Rb2NaMgF6 (Fm-3m) by DFT-r2SCAN -> minimum optical phonon frequency ω_min at the Γ point (imaginary modes negative) 90.48 cm^-1
3R-TaS2 (R3m), +1% biaxial strain in the (0001) plane by HSE06+D3(BJ) (remark: without LO-TO splitting) -> top zone-centre optical mode 421 cm^-1; vs measured: unstrained TaS2 (2H, P63/mmc): highest zone-centre phonon 404 cm⁻¹ (single crystal, 300 K, Raman spectroscopy)
GeLi₂PbS₄ (No. 121), -2.4% uniaxial strain parallel to [001] by DFT-HSE06 -> theoretical minimum vertical band gap 3.149 eV
Al₃N₃O₄Si₂ (No. 119) by DFT-r2SCAN -> mean density of states in a window of roughly ±0.4 eV centred on E_F 0.128 states/eV per atom
Si₅Sn (No. 119), at the lattice parameters of GeSi₅ by HISS -> theoretical VBM–CBM gap 0.88 eV
RuV₅ (No. 65) by DFT-PBEsol -> bulk modulus 228 GPa
YTi2N3 (P-3m1) by vdW-DF2 -> atomic volume 11.7 Å^3/atom
SSe₅Sn₂Zr (No. 156) by MS-PBEl -> direction-averaged hole mass m_h (harmonic mean) 0.572 mₑ